According to PBE+D3(BJ), Al4B4N4As3P (P-6m2) (+3% biaxial strain in the (0001) plane) has a strain component in the direction normal to (0001) of -0.531 %.
According to GW (G₀W₀@PBEsol), rock-salt LiCl (Fm-3m) (+4.5% biaxial strain in the (110) plane, other dimensions held) has a calculated Eg^dir of 8.381 eV. In the lab, unstrained LiCl (rock salt, Fm-3m) shows a band gap of 9.4 eV (mostly low-temperature values).
At the rev-vdW-DF2 level, Ti2SSe3 (P3m1) shows a volume of 21.6 Å³ per atom.
At the DFT (PBE) level, TlGeI3 (P21/m) shows a ρ of 5.175 g cm⁻³, an average nearest-neighbour interatomic distance of 2.970 Å, a cell parameter a of 6.187 Å, a b-axis length of 8.584 Å, a c-axis length of 8.459 Å and a β (conventional cell) of 110.0 degrees.
At the DFT-LDA level, InSc3N4 (C2/c) (remark: doubtful: it includes the strain energy of another functional's geometry) shows an energy relative to the Fmmm ordering of -9.676 meV atom⁻¹.
At the DFT (PBEsol) level, Al2BiScO6 (R3) (on the lattice of ScInAl2O6) shows an average nearest-neighbour interatomic distance of 1.925 Å and a mean bond length between the Bi site and its 6 nearest neighbours of 2.371 Å.
At the PBE0@PBE level, SnGeSi2O8 (C2) (+2% biaxial strain in the (010) plane) shows a calculated VBM–CBM gap of 6.12 eV.
At the DFT (PBEsol) level, YMgKN2 (P-4m2) (at 3 GPa) (remark: without LO-TO splitting) shows a maximum zone-center phonon frequency (no LO-TO splitting) of 535 1/cm.
According to DFT (PBE), Al6Ga6CoLu4 (Im-3m) has a net spin moment of 0.00 Bohr magnetons per atom.
At the r2SCAN meta-GGA level, hcp Pd (P63/mmc) shows an electronic DOS in a window of about ±0.2 eV centered on the Fermi energy of 2.332 states/eV per atom and a ⟨vF⟩ of 2.422 10⁵ m/s.
According to GFN1-xTB (tight binding), Mo3WS8 (P63/mmc) (remark: doubtful: it relaxed to a cell whose proportions differ from the given one's by over 8%) has a B0 of 55 GPa.
According to DFT (PBE), SnGe2Te3 (P-3m1) (+1% biaxial strain in the (0001) plane) has an E_strain of 1.429 meV atom⁻¹ and an average of the two in-plane principal stresses (tension taken as positive) of 0.790 GPa.
At the r2SCAN+rVV10 level, Cd2TeSe (P4/mmm) shows a calculated VBM–CBM gap of 0.00 eV.
According to r2SCAN meta-GGA, tetragonal perovskite TiBaO3 (+1% biaxial strain in the (100) plane) has a volume of 13.2 Å³ per atom. Measurements on unstrained TiBaO3 (P4mm) find a volume of 12.86 Å³/atom (diffraction).
According to DFT (PBE), Pb4Ti2Sb2O13 (Imm2) has a first-shell Pb bond distance (max.) of 2.948 Å.
At the Tersoff (force field) level, GeSi2 (C2/m) (-3% biaxial strain in the (001) plane) shows a volume of 20.1 Å³ per atom.
At the PBE+D3(BJ) level, WMoS2Se2 (P-6m2) (+1.5% uniaxial strain along [1-100]) shows a cell parameter a of 3.245 Å, a c-axis length of 12.43 Å, a ρ of 7.419 g cm⁻³, an average nearest-neighbour interatomic distance of 2.467 Å, a distance from molybdenum to the closest atom in its first coordination shell of 2.514 Å and a first-shell Mo bond distance (max.) of 2.524 Å.
According to DFT-LDA, wurtzite SiGe (P63mc) has a volume of 21.1 Å³ per atom.
At the rev-vdW-DF2 level, MgGeO2 (Cmc21) (+0.75% uniaxial strain along [010]) shows a first-shell Ge bond distance (max.) of 2.196 Å and an average lateral strain of -0.204 %.
According to rVV10, Ge2Sc2Te5 (P-3m1) (+3% uniaxial strain along [1-100], other dimensions held) has a direction-averaged hole mass mh (harmonic mean) of 0.783 m_0, an E_strain of 5.918 meV atom⁻¹ and a uniaxial stress (tension positive) of 2.061 GPa.
According to LAK, ZrPbO3 (Amm2) (+1.6% biaxial strain in the (001) plane) has an E_strain of 5.984 meV atom⁻¹ and an average of the two in-plane principal stresses (tension taken as positive) of 4.115 GPa.
At the rev-vdW-DF2 level, AlBP2 (C2/m) shows a volume of 14.6 Å³ per atom.
At the MACE-MPA-0+D3(BJ) (machine-learned potential) level, PbSiO3 (Cmcm) shows a lowest ω_opt(Γ) (< 0 if imaginary) of 46.66 1/cm.
According to GW (G₀W₀@PBE), AlGaO3 (P21) (-0.75% uniaxial strain along [100]) has a calculated Eg^dir of 6.006 eV. As measured, AlGaO3 (alloy, R-3c) has a band gap of 6.45 eV (film, XPS energy-loss onset).